[DFT (PBEsol)] Na3LiGe4 (Pnma): ρ_calc = 3.281 g/cc, average nearest-neighbor distance ⟨d_NN⟩ = 2.771 angstrom, unit-cell parameter a = 7.130 angstrom, lattice parameter b = 9.351 angstrom, lattice parameter c = 11.13 angstrom, mean distance between the Na site and its first-shell neighbors = 3.491 angstrom
[DFT (PBEsol)] orthorhombic TaMoGeSi₃ (#38): ρ_calc = 8.436 g/cc, average nearest-neighbor distance ⟨d_NN⟩ = 2.651 angstrom, unit-cell parameter a = 4.603 angstrom, lattice parameter b = 4.606 angstrom, lattice parameter c = 8.054 angstrom, average distance from the Ta site to its 10 nearest neighbors = 2.669 angstrom
[PBE0@PBE] orthorhombic InAlN₂ (#31): theoretical smallest direct gap = 2.818 eV [measured: Al0.5In0.5N (alloy, wurtzite, P63mc): optical gap 2.56 eV (film, sputtered on sapphire, degenerate n-type 10^20-10^21 cm-3, Burstein-Moss shifted)]
[DFT-LDA] cubic Li₂NaPb (#225): lowest optical phonon frequency at Γ (imaginary shown as negative) = 140.8 cm-1
[DFT (PBE)] monoclinic W₂VN₃ (#12): magnetization M = 0.00 Bohr magnetons per atom
[DFT (PBE)] trigonal ZrWN₂ (#164): electronic density of states near the Fermi level (within about 0.2 eV) = 0.302 states/eV per atom
[DFT (PBE)] rhombohedral AlIn₂GaO₆ (#146) (remark: without LO-TO splitting): highest optical phonon frequency at Γ = 627 cm-1
[PBE0@PBE] HfPtS₂Se₂, freestanding sheet (remark: doubtful): CBM depth below vacuum = 4.31 eV
[DFT (PBE)] cubic KTaO₃ (#221), -2% isotropic strain within the (001) plane: strain energy = 16.86 meV atom⁻¹, average in-plane stress (σ_xx + σ_yy)/2 (tensile > 0) = -10.46 GPa
[DFT (PBE)] Co2RhPt (P3m1): volume = 13.2 Å³ per atom
[MACE-MPA-0 (machine-learned potential)] orthorhombic WMo (#65), +0.5% uniaxial deformation along [001] (remark: without LO-TO splitting): highest optical phonon frequency at Γ = 227 cm-1
[DFT (PBEsol)] tetragonal AlBP₂ (#115) (remark: without LO-TO splitting): highest optical phonon frequency at Γ = 666 cm-1
[PBEsol+D3] monoclinic LiAsI₄ (#12): theoretical band-gap energy = 1.28 eV
[PW91] InH2F (P4/mmm): electronic density of states near the Fermi level (within about 0.2 eV) = 0.072 states/eV per atom, G_Hill = 26.17 GPa, Hill Young's modulus E_H = 67.52 GPa, C11 = 112.0 GPa, C12 = 11.04 GPa, C13 = 9.19 GPa
[DFT (PBE)] cubic ZrMg₃ (#221) (remark: doubtful): volume = 22.1 Å³ per atom
[DFT (PBE)] cubic LaTiO₃ (#221), using the LaCoO₃ cell parameters: electronic density of states near the Fermi level (within about 0.2 eV) = 0.363 states/eV per atom
[DFT (PBEsol)] hexagonal LaH₃O₃ (#173), using the YH₃O₃ cell parameters (remark: without LO-TO splitting): highest optical phonon frequency at Γ = 3422 cm-1 [measured: unstrained LaH3O3 (hexagonal, P63/m): highest zone-centre phonon 3616 cm⁻¹ (powder, FT-IR)]
[EAM (force field)] FeCoPtNi (Pmmm), +1.5% uniaxial strain along [010]: volume = 11.8 Å³ per atom
[DFT (PBEsol)] orthorhombic Sr₂BiTaO₆ (#25), external pressure of 4 GPa: distance from Sr to its farthest first-shell neighbor = 3.029 angstrom, (V − V_0)/V_0 = -5.579 %
[DFT (PBE)] MoSeTe, freestanding sheet, +0.75% in-plane uniaxial strain perpendicular to the shortest lattice vector: electron effective mass = 0.59 m₀
[PET-OMAD-S (machine-learned potential)] monoclinic Ga₅AlN₆ (#8), +1.6% equibiaxial strain in (001), other strain components zero: strain energy = 7.497 meV atom⁻¹, average in-plane stress (σ_xx + σ_yy)/2 (tensile > 0) = 6.426 GPa
[DFT (r2SCAN)] tetragonal LaTeCl (#129), -2.4% uniaxial deformation along [110]: mean ε_trans = 0.561 %
[optB88-vdW] Ge2SSe (Pmn21): electron effective mass = 0.31 m₀
[MACE-MPA-0 (machine-learned potential)] tetragonal WSi2 (I4/mmm), -1% uniaxial strain along [100]: lowest optical phonon frequency at Γ (imaginary shown as negative) = 245.6 cm-1
[DFT (PBE)] hexagonal BaFe₂Al₉ (#191), -0.5% isotropic strain within the (0001) plane: strain along the (0001) plane normal = 0.431 %
[DFT (PBE)] orthorhombic CsGeI₂Br (#47), +1% isotropic strain within the (001) plane (remark: without LO-TO splitting): highest optical phonon frequency at Γ = 129 cm-1
[DFT (PBE)] SnSb2Te4, sheet: lowest optical phonon frequency at Γ (imaginary shown as negative) = 30.28 cm-1
[DFT-LDA] trigonal Hf₂SeTe₃ (#156): electronic density of states near the Fermi level (within about 0.2 eV) = 0.316 states/eV per atom
[rSCAN] fluorite CdF2 (Fm-3m), at 8 GPa: electron effective mass = 0.40 m₀ [measured: CdF2 (Fm-3m) at ambient pressure: electron mass 0.4 m_e]
[HSE06@PBE] orthorhombic CsHClF (#46), -0.5% isotropic strain within the (010) plane: theoretical band-gap energy = 6.65 eV
[PET-OMAD-S (machine-learned potential)] rhombohedral Sn₂CSi (#160), +0.5% isotropic strain within the (0001) plane: strain energy = 0.466 meV atom⁻¹, average in-plane stress (σ_xx + σ_yy)/2 (tensile > 0) = 0.706 GPa
[DFT (PBE)] cubic KLaSn₂O₆ (#225): enthalpy of formation = -2.01 eV/atom